First-principles data

When ordered Mg0.5Zn0.5O (space group P3m1, no. 156) ((0001) in-plane biaxial strain of +2%) is calculated with DFT (PBEsol), the volume per atom is 12.0 Å³ per atom.
When TiGeO4 (space group P-4m2, no. 115) is calculated with rev-vdW-DF2, the volume per atom is 9.9 Å³ per atom.
We ran hybrid DFT (HSE06) on ordered GaP0.75As0.25 (space group Amm2, no. 38) and found that its computed minimum direct band gap is 2.064 eV.
When Ta2NbN3 (space group Pmc21) (+0.5% biaxial strain in the (100) plane) is calculated with PET-OMat-S (machine-learned potential), the volume per atom is 11.7 Å³ per atom.
When RuSi (space group P213, no. 198) (in the unit cell of CoSi) is calculated with PET-OMAD-S (machine-learned potential) (remark: without LO-TO splitting), the highest optical phonon frequency at Γ is 561 cm^-1.
When a nanosheet of InS (uniaxially strained in-plane by +1.5%, normal to a shortest lattice vector) is calculated with DFT (PBE), the computed minimum direct band gap is 2.007 eV.
We ran PET-OMat-S+D3(BJ) (machine-learned potential) on Cu2CaO2 (space group I41/amd, no. 141) ((001) in-plane biaxial strain of -2%) and found that its energy difference ΔE with respect to the unstrained lattice is 3.664 meV atom⁻¹ and its mean in-plane stress (negative in compression) is -2.429 GPa.
We ran DFT (PBEsol) on ThMn2 (space group P63/mmc) (spins ferromagnetic) and found that its lattice parameter a is 5.225 Å, its c is 8.241 Å, its ρ_calc is 11.65 g/cm^3 and its mean NN distance is 2.673 Å.
Measurements on NiSi2 (Fm-3m) find a volume of 13.17 Å³/atom (diffraction). We ran DFT-LDA on fluorite-type NiSi2 and found that its volume per atom is 12.9 Å³ per atom.
When Ga3In4N6As (space group R3m, no. 160) is calculated with PET-OMat-S (machine-learned potential), the ΔH_f is -0.04 eV atom⁻¹.
When In2Ca3N4 (space group C2/c, no. 15) is calculated with GLLB-SC, the m_e* is 0.23 m_e.
We ran DFT (PBE) on HfSi5Ge6 (space group Cm, no. 8) and found that its ΔH_f is 0.16 eV atom⁻¹.
When ordered CdTe0.75Se0.25 (space group P-43m, no. 215) ((111) in-plane biaxial strain of -1.5%) is calculated with HSE06@PBE, the computed minimum direct band gap is 1.395 eV.
We ran PET-OMAD-S (machine-learned potential) on ordered Sr0.5Ca0.5Cd2Sb2 (space group C2/m, no. 12) and found that its volume per atom is 28.7 Å³ per atom.
When SnTi2Pb3O9 (space group Cm, no. 8) is calculated with MACE-MPA-0 (machine-learned potential), the B_0 is 76 GPa.
We ran DFT (r2SCAN) on Zr2Hf2C3N (space group R-3m, no. 166) (+2.4% biaxial (0001) strain at constant perpendicular cell length) and found that its density of electronic states g(E) within roughly 0.2 eV on either side of the Fermi level is 0.154 states/eV per atom.